Simulation summary

## Hf3TiC4 (Pm-3m, cubic)
PBE results
density of states within about 0.4 eV of the Fermi level: 0.157 states/eV per atom
energy of mixing from TiC and HfC in the Fm-3m structure: 45.08 meV/atom

## β-sodium azide
r2SCAN results
remark: doubtful: it includes the strain energy of another functional's geometry
formation energy: -0.12 eV/atom
experimental value: formation enthalpy 21.71 kJ/mol (298 K)

## H2CdO2 (P-3m1, trigonal), -0.8% biaxial strain in the (0001) plane
PBE+D3(BJ) results
electron effective mass: 0.32 m_e

## 2H-silver
vdW-DF-C09 results
lowest optical phonon at the zone centre (negative if imaginary): 78.10 cm⁻¹

## AgCd (Pm-3m, cubic), +2.4% uniaxial strain along [111], other dimensions held
LDA results
resistivity times mean free path, ρλ (in the basal plane): 8.871 10⁻¹⁶ Ω m²
resistivity times mean free path, ρλ (along c): 8.588 10⁻¹⁶ Ω m²
energy relative to the unstrained cell: 5.823 meV/atom
uniaxial stress, positive in tension: 4.240 GPa

## WRu2Ag (Fm-3m, cubic)
PET-MAD-S 1.6 (machine-learned potential) results
bulk modulus: 299 GPa

## B2 TiRu
PBEsol results
density: 8.758 g/cm³
mean distance to the nearest neighbour: 2.637 Å
lattice constant a: 3.045 Å
mean distance from the Ti site to its 8 nearest neighbours: 2.637 Å
experimental value: a = 3.067 Å (B2)

## Al3BP4 (P-43m, cubic)
PET-OMat-S (machine-learned potential) results
energy of mixing from BP and AlP in the F-43m structure: 154.9 meV/atom

## Cs2SeCl6 (cesium hexachloroselenate) (Fm-3m, cubic)
PBEsol results
volume: 29.9 Å³/atom
experimental value: volume 30.00 Å³/atom (diffraction)

## cubic potassium tantalate, -0.75% biaxial strain in the (001) plane
PBEsol results
remark: doubtful
mean lattice thermal conductivity at 300 K: 15.14 W/(m K)
lattice thermal conductivity across the c axis at 300 K: 15.09 W/(m K)
lattice thermal conductivity along the c axis at 300 K: 15.23 W/(m K)
mean lattice thermal conductivity at 300 K with a single isotope of each element: 15.22 W/(m K)
experimental value: unstrained KTaO3 (Pm-3m): thermal conductivity 13.1 W/(m K) (300 K), thermal conductivity 13.4 W/(m K) (300 K, 3-omega)

## WRuN (R3m, rhombohedral)
SevenNet-l3i5 (machine-learned potential) results
remark: without LO-TO splitting
highest zone-center phonon: 701 cm-1

## face-centered cubic palladium, -3% biaxial strain in the (001) plane, other dimensions held
PBEsol results
mean distance to the nearest neighbour: 2.659 Å
shortest distance from Pd to its first shell of neighbours: 2.659 Å
longest distance from Pd to its first shell of neighbours: 2.700 Å